Calculated properties

intermetallic ScZr in P-6m2 was studied in PBEsol, where its atomic volume equals 23 Å3/atom.
Cu2ZnSiTe3S in P1 was studied in r2SCAN, where its atomic volume equals 24 Å3/atom.
La2CoGaO6 in Pmma was studied in r2SCAN+rVV10, where its atomic volume equals 11 Å3/atom.
Within r2SCAN, the scandium iron rhodium boride Sc2FeRh5B2 in P4/mbm is found to have an atomic volume of 13 Å3/atom. In the lab, it shows a volume of 13.13 Å³/atom (diffraction).
monoclinic FeNbO4 in P2/c was studied in HSE06, where its atomic volume equals 11 Å3/atom. As measured, it has a volume of 10.82 Å³/atom (diffraction).
CuScS2 in P3m1 was studied in r2SCAN, where its atomic volume equals 18 Å3/atom. When CuScS2 (P3m1) is measured, the volume is 18.40 Å³/atom (diffraction).
Within r2SCAN+U, the yttrium iron tungsten oxide YFeW2O8 in P-1 is found to have an atomic volume of 12 Å3/atom.
Within r2SCANh, Cu16Ga15BTe16S16 in P1 is found to have an atomic volume of 22 Å3/atom.
Within HSE06+D3, ordered AgIn0.5Ga0.5S2 in I-4 is found to have an atomic volume of 22 Å3/atom.
the strontium lead sulfide SrPb3S4 in Pm-3m was studied in HSE06, where its atomic volume equals 27 Å3/atom.
the titanium tantalum nickel carbide Ti2Ta2Ni2C in I-4m2 was studied in r2SCAN, where its atomic volume equals 14 Å3/atom.
ScGe2 in Cmcm was studied in r2SCAN+rVV10, where its atomic volume equals 18 Å3/atom.